Simulation summary

HfZrC2 (R-3m), +2% biaxial strain in the (0001) plane
functional: r²SCAN
volume: 13.2 Å³ per atom

Mn3Cu3AsP2 (P-62m)
functional: PET-OMat-S (machine-learned potential)
remark: not the ground state
volume: 13.3 Å³ per atom

Pt2Pd2GeSi3 (Pm), +1% biaxial strain in the (001) plane
functional: GGA-PBE
volume: 15.9 Å³ per atom

Ga2NAs (P-4m2)
functional: r²SCAN
volume: 16.4 Å³ per atom

ordered Ga0.25Al0.75N (P-43m), P = 4 GPa
functional: CHGNet 0.3.0 (machine-learned potential)
volume: 10.7 Å³ per atom

face-centered cubic Pt
functional: GGA-PBEsol
volume: 15.0 Å³ per atom
experiment: volume = 15.08 Å³/atom (diffraction)

graphite (C) (P6_3/mmc), biaxially strained by -1% in the (0001) plane
functional: r2SCAN+rVV10
volume: 8.5 Å³ per atom
experiment: unstrained C (P63/mmc): volume = 8.82 Å³/atom (diffraction)

V2CO (R-3m), P = 3 GPa
functional: LDA
volume: 8.7 Å³ per atom

Sb4S3Te3 (C2/m), +1.2% uniaxial strain along [001]
functional: SevenNet-0+D3(BJ) (machine-learned potential)
volume: 28.4 Å³ per atom

ordered W0.5Mo0.5 (C2/m), +1.5% [010] uniaxial strain
functional: EAM (force field)
volume: 15.9 Å³ per atom

NbPCl (P-6m2)
functional: vdW-DF-C09
volume: 18.6 Å³ per atom

WTaSTe3 (P3m1), P = 4 GPa
functional: rev-vdW-DF2
volume: 22.2 Å³ per atom

ReRu9 (P-6m2), biaxially strained by +1% in the (0001) plane
functional: GFN1-xTB (tight binding)
volume: 14.5 Å³ per atom

CaAl2ZrO6 (R32)
functional: GGA-PBEsol
volume: 9.8 Å³ per atom

In5BN4P2 (P3m1), biaxially strained by +2% in the (0001) plane
functional: GGA-PBEsol
volume: 16.8 Å³ per atom

KLaTi2O6 (P4/mmm)
functional: GGA-PBE
volume: 12.2 Å³ per atom

RuIrCu2Al5 (Pmm2)
functional: PET-OMat-S (machine-learned potential)
volume: 16.6 Å³ per atom

SrTiO3 (P4mm), P = 5 GPa
functional: LAK
volume: 11.9 Å³ per atom
experiment: SrTiO3 (Pm-3m) at ambient pressure: volume = 11.85 Å³/atom (diffraction)

InGaNAs (P3m1)
functional: LDA
volume: 18.6 Å³ per atom

alpha-Rh2O3, biaxially strained by +1.6% in the (0001) plane
functional: SevenNet-0+D3(BJ) (machine-learned potential)
volume: 10.9 Å³ per atom

WTi3Se5Te3 (P3m1)
functional: rVV10
volume: 24.3 Å³ per atom

LuInO3 (R-3)
functional: r²SCAN
volume: 13.3 Å³ per atom

ordered Cs0.5Rb0.5AgF3 (P4/mmm), P4/mmm ordered phase, 67% dissimilar pairs
functional: r²SCAN
remark: doubtful: the cells may differ in a second way, such as a distortion that only some of them made, so their differences needn't come from the stated change
volume: 16.8 Å³ per atom

ordered Cd0.8Hg0.2Te (Imm2), +1% [100] uniaxial strain
functional: GGA-PBEsol
volume: 34.4 Å³ per atom